orthorhombic Cs₂Sn₂Cl₃Br₃ [No. 25]; hybrid DFT (HSE06); calculated direct band gap: 1.382 eV [lab value: CsSnCl1.5Br1.5 (alloy, Pm-3m): band gap = 2.26 eV (diffuse reflectance)]
BiSbTe₃, isolated sheet, +1.5% biaxial strain in its plane; PBEsol+D3; calculated direct band gap: 0.984 eV
InGaSe2 [P-3m1], -1.2% biaxial strain in the (0001) plane; HSEsol; calculated direct band gap: 1.379 eV
trigonal Na₂CuClBr₂ [No. 156]; HSE03; calculated direct band gap: 3.160 eV
cubic Na₂WO₄, at 20 GPa; HSE06@PBE; calculated direct band gap: 7.077 eV
orthorhombic CsPbBr₃ [No. 38], +2.4% uniaxial strain along [010], other dimensions held; HSE06@PBE; calculated direct band gap: 2.409 eV
trigonal In₃GaSe₂S₂ [No. 156]; GW (G0W0@PBE); calculated direct band gap: 1.296 eV
HAlO₂, isolated sheet, +1.2% uniaxial strain in its plane, at right angles to a shortest lattice vector; r2SCAN+D4; calculated direct band gap: 5.124 eV